Computed values

compound & space group & system & theory & remark & result & expt. \\
\hline
BaAg2Br8 & I422 & +1% uniaxial strain along [110] & DFT (r2SCAN) & doubtful: it relaxed to a cell whose proportions differ from the given one's by over 8% & energy relative to the unstrained cell 0.219 meV/atom; uniaxial stress, positive in tension 0.206 GPa & - \\
BaOCl & C2/m & - & r2SCAN+D3(BJ) & - & volume 23.7 Å³/atom & - \\
Ca$_{2}$NiP & Amm2 & - & mBEEF & - & calculated band gap 0.00 eV & - \\
barium indate (Ba$_{2}$In$_{2}$O$_{5}$) & Ima2 & - & DFT (r2SCAN) & - & formation energy -2.32 eV/atom & - \\
Ba$_{4}$SSe$_{3}$ & Cmmm & - & DFT-PBEsol & without LO-TO splitting & highest zone-center phonon frequency 173 cm-1 & - \\
BaPdAlIn & R3m & on the lattice of BaPdZnIn & r2SCAN-L & - & density of states within about 0.2 eV of the Fermi level 0.755 states/eV per atom; mean Fermi velocity 3.836 10⁵ m/s & - \\
CrIr$_{3}$ & Pm$\bar{3}$m & - & DFT (LDA) & - & density of states within about 0.4 eV of the Fermi level 0.832 states/eV per atom; spin polarisation near the Fermi level 31.55 %; largest spin moment on one atom 1.394 μB & - \\
LaBiTiAlO$_{6}$ & R3 & - & DFT-PBEsol & - & volume 11.4 Å³/atom & - \\
KZrF$_{5}$ & Immm & -0.5% biaxial strain in the (001) plane & DFT (LDA) & - & volume 18.4 Å³/atom & unstrained KZrF5 (P-1): volume 13.64 Å³/atom (293 K, diffraction) \\
Sr$_{2}$BeAs$_{2}$ & Cmc2$_{1}$ & - & PET-OMat-S (machine-learned potential) & - & shear modulus (Hill average) 24.41 GPa; Young's modulus (Hill average) 60.75 GPa; Poisson's ratio (Hill average) 0.244; longitudinal speed of sound in a polycrystal 4.188 km/s; transverse speed of sound in a polycrystal 2.436 km/s; elastic Debye temperature 268.3 K & - \\
sudovikovite (platinum diselenide) & - & +1.5% uniaxial strain along [11-20], other dimensions held & r2SCAN+D3(BJ) & - & mean distance to the nearest neighbour 2.514 Å; shortest distance from Pt to its first shell of neighbours 2.514 Å; longest distance from Pt to its first shell of neighbours 2.524 Å & - \\
Ni$_{3}$Zn$_{3}$Si & R$\bar{3}$m & - & DFT (r2SCAN) & - & volume 12.6 Å³/atom & - \\
SnGe$_{3}$O$_{4}$ & P1 & +2.25% biaxial strain in the (001) plane, other dimensions held & hybrid DFT (HSE06) & - & calculated band gap 2.35 eV & - \\
Sr$_{2}$Ni$_{2}$Ru$_{2}$Si$_{3}$Ge & C2 & +1.5% biaxial strain in the (001) plane & DFT (r2SCAN) & - & lowest optical phonon at the zone centre (negative if imaginary) 113.1 cm⁻¹ & - \\
SrZnIn2Sn & I4mm & - & DFT (r2SCAN) & - & formation energy -0.40 eV/atom & - \\
stannite copper manganese tin selenide & I$\bar{4}$2m & +2% biaxial strain in the (001) plane & DFT (LDA) & - & net magnetic moment 0.61 μB/atom & - \\
Ca$_{6}$SeTe$_{3}$S$_{2}$ & C2 & - & hybrid DFT (HSE06) & - & calculated band gap 2.42 eV & - \\
ZrNb$_{3}$Pd$_{4}$Ga$_{4}$ & Cm & - & DFT-PBEsol & - & longitudinal speed of sound in a polycrystal 5.301 km/s; transverse speed of sound in a polycrystal 2.713 km/s; elastic Debye temperature 362.8 K & - \\
Ti$_{3}$Ru$_{4}$Cu & R$\bar{3}$m & on the lattice of Ti3Ru4Al & SCAN & - & density of states within about 0.2 eV of the Fermi level 0.649 states/eV per atom & - \\
Na$_{2}$MnSnS$_{4}$ & I$\bar{4}$ & +3% biaxial strain in the (001) plane, other dimensions held & DFT-PBEsol & doubtful: it relaxed to a cell whose proportions differ from the given one's by over 8% & highest zone-centre vibration of the computed cell 332.6 cm⁻¹; largest spin moment on one atom 4.097 μB; energy relative to the unstrained cell 11.14 meV/atom; mean in-plane stress, positive in tension 2.237 GPa & - \\
AlB$_{2}$N$_{3}$ & Cm & -3% uniaxial strain along [100] & SCAN+rVV10 & - & volume 8.3 Å³/atom & - \\
γ-copper(I) bromide & - & at 2 GPa & DFT (r2SCAN) & - & volume 21.8 Å³/atom & CuBr (F-43m) at ambient pressure: volume 23.03 Å³/atom (diffraction) \\
SrPdF$_{6}$ & Fm$\bar{3}$m & +1% biaxial strain in the (001) plane & DFT-PBEsol & - & energy relative to the unstrained cell 1.620 meV/atom; mean in-plane stress, positive in tension 1.274 GPa & - \\
PbB$_{2}$ZrO$_{6}$ & R$\bar{3}$ & - & HSEsol & - & calculated band gap 5.35 eV & - \\